First-principles data

HfSc2MgO6 (space group #148) by PBEsol => lowest optical phonon at the zone centre (negative if imaginary) 134.6 cm⁻¹, mean electronic relative permittivity 4.145, long-wavelength refractive index (mean over directions) 2.036, birefringence (extraordinary less ordinary index) -0.349
C6H8N2O3 (space group #15) by rVV10 => volume 8.9 Å³/atom [measured: volume = 9.15 Å³/atom (120 K, diffraction)]
AgAu3In4O8 (space group Imm2) by HLE17 (remark: doubtful) => hole mass (harmonic mean over directions) 3.568 m_e
Sc4C3 (space group #220), (110) biaxial strain, ε∥ = -2.4%, ε⊥ = 0 by WC (remark: doubtful: the gap is so narrow that the bands may be crossed or inverted) => calculated band gap 0.13 eV
PdCo4Pt2 (space group #160), at the lattice parameters of Fe2Co4Pd by PBEsol => density of states within about 0.2 eV of the Fermi level 1.002 states/eV per atom, spin polarisation near the Fermi level -55.59 %, largest spin moment on one atom 1.797 μB
Co2NbMoSi4 (space group #115) by r²SCAN => density 6.796 g/cm³, mean distance to the nearest neighbour 2.477 Å, lattice constant a 3.503 Å, lattice constant c 8.346 Å, mean distance from the Mo site to its 12 nearest neighbours 2.613 Å
Zn2In2O5 (space group #164) by rev-vdW-DF2 => lowest optical phonon at the zone centre (negative if imaginary) 39.04 cm⁻¹
Bi3SbO2S4 (space group #8), external pressure of 6 GPa by PBEsol => electron effective mass 0.23 m_e
CrBiO3 (space group #161) by r²SCAN (remark: not the ground state) => volume 12.0 Å³/atom [measured: CrBiO3 (C2/c): volume = 11.77 Å³/atom (50 K, diffraction)]
CdS (space group P3m1) by LDA (remark: doubtful: it includes the strain energy of another functional's geometry) => formation energy -0.68 eV/atom [measured: CdS (greenockite, P63mc): formation enthalpy = -161.9 kJ/mol (298.15 K)]
He (space group Fm-3m) by r²SCAN+D3(BJ) (remark: doubtful: two programs disagree under rVV10) => electron effective mass 2.16 m_e
CuRhLu2Ge4 (space group #38), uniaxial strain ε = -2% along [010] by MACE-MPA-0 (machine-learned potential) => volume 18.3 Å³/atom
In2TeS (space group #46) by PBEsol => formation energy -0.32 eV/atom
NbSiSe (space group #129), -0.8% isotropic strain within the (001) plane by r²SCAN+D3(BJ) => lattice constant a 3.391 Å, lattice constant c 9.399 Å, density 6.145 g/cm³, mean distance to the nearest neighbour 2.571 Å, shortest distance from Se to its first shell of neighbours 2.696 Å, longest distance from Se to its first shell of neighbours 2.696 Å
Bi2AlBa7O2 (space group #139) by PBEsol => calculated band gap 0.00 eV
anorpiment (As2S3) by r²SCAN+D3(BJ) => longest distance from As to its first shell of neighbours 2.280 Å